Computed values

MnRh3B2C2 [P-6m2] (+1.2% uniaxial strain along [0001]) was studied in DFT (LDA), where its DOS within ~0.2 eV of E_F equals 0.291 states/eV per atom, its strain energy per atom equals 0.386 meV atom⁻¹ and its uniaxial stress σ (positive in tension) equals 1.296 GPa.

CaHfPt2 [Amm2, #38] (at the lattice parameters of BaHfPt2) was studied in vdW-DF-C09 (remark: doubtful: it relaxed to a cell whose proportions differ from the given one's by over 8%), where its DOS within ~0.2 eV of E_F equals 0.610 states/eV per atom and its mean magnitude of the group velocity on the Fermi surface equals 4.494 10⁵ m/s.

Within DFT (r2SCAN), TiPtSiGe [Pmc2_1, #26] (biaxially strained by +3% in the (001) plane) is found to have a DOS within ~0.2 eV of E_F of 0.506 states/eV per atom, a strain energy per atom of 14.24 meV atom⁻¹ and a half-trace of the in-plane stress tensor (compression negative) of 4.641 GPa.

Within PW91, PtCoNiSi6 [I4mm, #107] (6 GPa) is found to have a DOS within ~0.2 eV of E_F of 0.132 states/eV per atom.

MnFeNi2 [I-4m2, #119] (biaxially strained by +3.6% in the (001) plane) was studied in DFT (PBEsol) (remark: not the ground state), where its DOS within ~0.2 eV of E_F equals 0.946 states/eV per atom, its mean magnitude of the group velocity on the Fermi surface equals 2.182 10⁵ m/s, its spin polarization near the Fermi level equals -19.01 %, its maximum spin magnetic moment on a single atom equals 3.125 μ_B, its strain energy per atom equals 15.51 meV atom⁻¹ and its half-trace of the in-plane stress tensor (compression negative) equals 5.437 GPa.

TiWRu2 [P4/mmm, #123] (-4.5% equibiaxial strain in (001), other strain components zero) was studied in DFT (PBE), where its DOS within ~0.2 eV of E_F equals 0.652 states/eV per atom, its mean magnitude of the group velocity on the Fermi surface equals 5.220 10⁵ m/s, its strain energy per atom equals 123.0 meV atom⁻¹ and its half-trace of the in-plane stress tensor (compression negative) equals -32.33 GPa.

Within revTPSS, CoPt [Pm-3m] (on the lattice of CoFe) is found to have a DOS within ~0.2 eV of E_F of 1.632 states/eV per atom, a spin polarization near the Fermi level of -55.61 % and a maximum spin magnetic moment on a single atom of 1.602 μ_B. Measurements on CoPt (P4/mmm) find an ordered moment of 1.7 μB (for Co, on a powder).

Within WC, LiMg2Tl [Fm-3m, #225] is found to have a DOS within ~0.2 eV of E_F of 0.278 states/eV per atom and a mean magnitude of the group velocity on the Fermi surface of 7.095 10⁵ m/s.

ordered Ta0.25Nb0.75As0.5P0.5 [Pmm2, #25] (+2.4% strain applied along the [001] axis) was studied in AM05, where its DOS within ~0.2 eV of E_F equals 0.178 states/eV per atom, its strain energy per atom equals 5.423 meV atom⁻¹ and its uniaxial stress σ (positive in tension) equals 4.367 GPa.

Pt3Cd3Sn2 [Pm, #6] (biaxially strained by -1% in the (001) plane) was studied in DFT (PBEsol), where its DOS within ~0.2 eV of E_F equals 0.324 states/eV per atom and its half-trace of the in-plane stress tensor (compression negative) equals -1.015 GPa.

Within DFT (PBE), ordered Sn0.875Ge0.125 [Cm, #8] is found to have a DOS within ~0.2 eV of E_F of 0.080 states/eV per atom.

Within DFT (r2SCAN), CuSnO3 [R-3, #148] is found to have a DOS within ~0.2 eV of E_F of 0.600 states/eV per atom, a spin polarization near the Fermi level of -100 % and a maximum spin magnetic moment on a single atom of 0.658 μ_B.

Within DFT (r2SCAN), RuNi [P4/mmm, #123] (at the lattice parameters of RuIr) is found to have a DOS within ~0.2 eV of E_F of 0.783 states/eV per atom, a mean magnitude of the group velocity on the Fermi surface of 4.293 10⁵ m/s, a spin polarization near the Fermi level of 3.41 % and a maximum spin magnetic moment on a single atom of 1.825 μ_B.

Within AM05, Ti3Bi [P6_3/mmc, #194] (biaxially strained by -2% in the (0001) plane) is found to have a DOS within ~0.2 eV of E_F of 1.571 states/eV per atom.

Within DFT (PBEsol), Sn3Ge2C [Imm2, #44] is found to have a DOS within ~0.2 eV of E_F of 0.112 states/eV per atom.

Ni3Ag3Al2 [R3m, #160] (20 GPa) was studied in DFT (PBE), where its DOS within ~0.2 eV of E_F equals 0.463 states/eV per atom.